Calculated properties

magnesium cadmium iodide Mg2CdI6 (C2/m) by rVV10 => theoretical lowest direct band-gap energy E_dir 2.300 eV
AsOBr (P4/nmm) by OFR2 => theoretical lowest direct band-gap energy E_dir 1.845 eV
chalcopyrite AgAlTe2, (110) biaxial strain, ε = -1.6% by HSE => theoretical lowest direct band-gap energy E_dir 2.118 eV; vs observed: unstrained AgAlTe2 (I-42d): band gap = 2.3 eV
YSH (P-6m2), +1.6% biaxial strain in the (11-20) plane by rMGGAC => theoretical lowest direct band-gap energy E_dir 2.682 eV
Hg3Zn3Se5Te (P3m1) by HSE => theoretical lowest direct band-gap energy E_dir 0.597 eV, hole conductivity effective mass (directional harmonic mean) 0.196 m0
rubidium lead thallium bromide RbPbTlBr6 (P312), (11-20) biaxial strain, ε = +1.5% by evGW0@r2SCAN => theoretical lowest direct band-gap energy E_dir 3.898 eV
Al3PAsSb (P3m1) by N12 => theoretical lowest direct band-gap energy E_dir 0.633 eV
barium lutetium oxide Ba3Lu4O9 (R32), (0001) biaxial strain, ε = -2% by HSE => theoretical lowest direct band-gap energy E_dir 4.797 eV; vs observed: unstrained Ba3Lu4O9 (R3): band gap = 5.64 eV (powder, diffuse reflectance)
CuAl3As2Se2 (P-4m2) by SCAN0 => theoretical lowest direct band-gap energy E_dir 2.936 eV
RbCdClBr2 (P21/m) by GGA-PBEsol => theoretical lowest direct band-gap energy E_dir 3.070 eV
10H-SiC (P3m1), under 8 GPa by OFR2 => theoretical lowest direct band-gap energy E_dir 3.172 eV; vs observed: SiC (3C, F-43m) at ambient pressure: smallest direct gap = 6.0 eV (298 K)
rhombohedral BN, +2% [11-20] uniaxial strain, lateral dimensions fixed by HSE => theoretical lowest direct band-gap energy E_dir 6.056 eV; vs observed: BN (hexagonal (layered), P63/mmc): smallest direct gap = 6.42 eV (film, 300 K, photocurrent excitation spectroscopy)
rhombohedral BaTiO3, under 15 GPa by GGA-PBEsol (remark: doubtful: two programs disagree under PBEsol) => theoretical lowest direct band-gap energy E_dir 1.919 eV; vs observed: BaTiO3 (tetragonal, P4mm) at ambient pressure: smallest direct gap = 3.05 eV (single crystal, 298 K, from k^2 extrapolation, optical absorption edge)
platinum sulfide PtS2 (P63mc) by rVV10 => theoretical lowest direct band-gap energy E_dir 0.914 eV
As2S5 (Fdd2) by GGA-PBEsol => theoretical lowest direct band-gap energy E_dir 2.159 eV
Co2GeS4 (I-42m) by HSE => theoretical lowest direct band-gap energy E_dir 2.878 eV, largest single-site spin moment (m_max) 2.467 μB
LiZrPdGa intermetallic (F-43m), lattice fixed to that of LiZrPdAl by PBE0 => theoretical lowest direct band-gap energy E_dir 2.233 eV
sodium radium phosphide Na4RaP2 (R-3m), -3% [1-100] uniaxial strain, lateral dimensions fixed by N12-SX => theoretical lowest direct band-gap energy E_dir 1.452 eV, strain energy 6.069 meV/atom, tension-positive uniaxial stress -2.384 GPa
indium aluminum antimonide InAl4Sb5 (Imm2) by AM05 => theoretical lowest direct band-gap energy E_dir 0.986 eV
Ba2Ca2P2O (I4/mmm), lattice fixed to that of Ba2Sr2P2O by PBE0 => theoretical lowest direct band-gap energy E_dir 2.073 eV
potassium zinc antimonide K4ZnSb2 (R-3m), (10-10) in-plane biaxial strain of +2%, no out-of-plane cell relaxation by vdW-DF-cx => theoretical lowest direct band-gap energy E_dir 0.905 eV
HfSn4S6Se4 (P3m1), (0001) biaxial strain, ε = -1.5% by DSH => theoretical lowest direct band-gap energy E_dir 2.026 eV
lithium hafnium chloride Li2HfCl6 (P-31m), lattice fixed to that of Li2HfBr6 by r2SCAN+D3(BJ) => theoretical lowest direct band-gap energy E_dir 4.682 eV
2H-SnS2, ε_[11-20] = +1.6%, uniaxial by HSE06+D3(BJ) => theoretical lowest direct band-gap energy E_dir 2.740 eV; vs observed: unstrained SnS2 (CdI2 type, P-3m1): smallest direct gap = 2.88 eV (single crystal, forbidden direct transitions, optical absorption)
KZn4P2As (P4/mmm) by HSE => theoretical lowest direct band-gap energy E_dir 1.037 eV
ZnHgSn2P3Sb (P1) by HSE => theoretical lowest direct band-gap energy E_dir 0.598 eV, hole conductivity effective mass (directional harmonic mean) 0.123 m0
rhombohedral LaAlO3 (R-3c), (10-10) biaxial strain, ε = +1.6% by HSE => theoretical lowest direct band-gap energy E_dir 5.158 eV; vs observed: unstrained LaAlO3 (R-3c): band gap = 5.6 eV (single crystal, optical measurement)
SeS2 (C2), ε_[010] = +0.5%, uniaxial by DD-RSH-CAM => theoretical lowest direct band-gap energy E_dir 3.037 eV
sodium lithium sulfide Na2LiS3 (Cm) by evGW@r2SCAN => theoretical lowest direct band-gap energy E_dir 4.673 eV
lithium zirconium rhodium germanide LiZrRhGe (F-43m) by DD-RSH-CAM => theoretical lowest direct band-gap energy E_dir 2.364 eV
barium hafnium titanium oxide Ba3HfTi2O9 (P-3m1) by DFT-LDA => theoretical lowest direct band-gap energy E_dir 2.272 eV
wurtzite BP (P63mc) by M06-HF => theoretical lowest direct band-gap energy E_dir 7.614 eV; vs observed: BP (F-43m): smallest direct gap = 4.25 eV (film, photo- and electroreflectance)